DFT results

PBE gives the (110) surface of W2Mo3 (C2/m) (12.6 Å film) a work function of 4.35 eV.

PBEsol gives hexagonal LiMg7(11-20) surface (P-6m2) (4.8 Å thin film) a surface energy of 0.80 J/m².

revTPSS gives tetragonal GaLaO4Sr (I4mm) a theoretical widest gap near the Fermi level of 3.331 eV and a theoretical gap between filled and empty levels of 3.331 eV.

PBEsol predicts that monoclinic Ag3Cl5Na2(0 1 0) surface (C2/m) (7.9 Å thin film) has an electron affinity of 3.36 eV.

LDA predicts that the (100) surface of Sr2MgWO6 (I4/m) (5.6 Å film) (remark: doubtful: it includes the strain energy of another functional's geometry) has a surface energy of 1.48 J/m².

PBEsol predicts that cubic CW (Fm-3m) has a volume of 10.3 Å³ per atom. Measurements on CW (P-6m2) find a volume of 10.38 Å³/atom (diffraction).

PBEsol predicts that the (001) surface of rock-salt InN (Fm-3m) (9.3 Å film) (remark: doubtful) has a work function of 4.32 eV.

EAM (force field) gives monoclinic Al2Cu3(0 0 1) surface (C2/m) (12.7 Å thin film) a surface energy of 1.56 J/m².

PBE0@PBE predicts that a nitrogen-on-oxygen substitution (N_O) in rhombohedral AlGaO3 (R-3) (x_N = 8.33%) (remark: doubtful) has a theoretical widest gap near the Fermi level of 2.940 eV. Measurements on AlGaO3 (alloy, R-3c) find a band gap of 6.45 eV (film, XPS energy-loss onset).

MACE-MPA-0 (machine-learned potential) gives a neutral As vacancy (6-fold site) in Ti2GaAs3 (P-6m2) (24-atom cell, from the pure elements) (remark: doubtful: it relaxed to a cell whose proportions differ from the given one's by over 8%) a defect formation energy of 3.05 eV.

HSE06@PBE predicts that a sheet of monoclinic Hf3S4Se2 (C2/m) (1L) has a theoretical band gap of 1.66 eV.

PBE gives 2H delafossite AlAuO2(10-10) surface (5.1 Å thin film) an electron affinity of 4.46 eV.